Mo₃TaSe₈ (#164); r²SCAN+rVV10; volume: 21.0 Å³ per atom
orthorhombic CaZrO3 (Pnma); MS0; volume: 13.0 Å³ per atom [measured: volume = 12.87 Å³/atom (diffraction)]
Co₅CuAl₄ (#123); DFT-r2SCAN; volume: 11.3 Å³ per atom
Au₄InSb₃ (#65), biaxial ε_∥ = +0.75%, (010) plane; BEEF-vdW; volume: 25.0 Å³ per atom
iron tetrachloride (#121); r²SCAN+D3(BJ); volume: 25.7 Å³ per atom
Sr₂Au₃AlGe₄ (#115), +0.8% [001] uniaxial strain; DFT-PBEsol; volume: 20.8 Å³ per atom
CaScSb₂ (#139), biaxial ε_∥ = +3.6%, (001) plane; DFT-PBEsol; volume: 28.3 Å³ per atom
CaZrN₂ (#166), 50% unlike-species pairs, P2/m ordering; DFT-PBEsol; volume: 13.0 Å³ per atom
Hf4ZrS9Te (P3m1); rev-vdW-DF2; volume: 22.8 Å³ per atom
NaBrF₂ (#166), pressure: 15 GPa; DFT-HSE06; volume: 14.0 Å³ per atom
PbSn₂MgTe₄ (#25); DFT-PBEsol; volume: 30.6 Å³ per atom
γ-magnesium hydride; MACE-MPA-0 (machine-learned potential); volume: 10.1 Å³ per atom [measured: MgH2 (P42/mnm): volume = 10.27 Å³/atom (diffraction)]
Sn3Si5C6Ge2 (P3m1); r²SCAN+rVV10; volume: 14.9 Å³ per atom
CdHgSe₂ (#156); SevenNet-0 (machine-learned potential); volume: 30.5 Å³ per atom
Sr3V2Se7 (I4/mmm), at 1.5 GPa; DFT-PBEsol; volume: 23.9 Å³ per atom
Y₃CuO (#127); DFT-PBEsol; volume: 19.7 Å³ per atom